Simulation summary

| Formula | Symmetry | experiment | Method | Remark | Result |
|---|---|---|---|---|---|
| zinc blende boron arsenide | - | volume = 13.63 Å³/atom (diffraction) | r²SCAN | - | V/N 14 Å^3/atom |
| Hf3TaRu4 | Im-3m | - | r²SCAN | - | B0 225 GPa |
| ordered GeTe0.5S0.5(10-17) surface | R3m | - | r2SCAN+rVV10 | - | E_surf 0.3 J/m^2 |
| Cs2PbO2 | P-1 | - | HSE06 | - | computed smallest valence-to-conduction band separation at the same k-point 2.70 eV; computed band gap with SOC 2.69 eV |
| Hg2In2S(11-26) surface | R-3m | - | r2SCAN+rVV10 | - | E_surf 0.5 J/m^2 |
| fluorite-type copper dialuminide | - | - | r2SCAN, from the Fermi surface | - | mean intraband plasma frequency 8.20 eV |
| Sm2MnRhO6 | P-1 | - | HSE06 | 4f levels left out | computed band gap 2.2 eV |
| Hf2AuAl3(02-21) surface | R-3m | - | r²SCAN | - | E_surf 1.8 J/m^2 |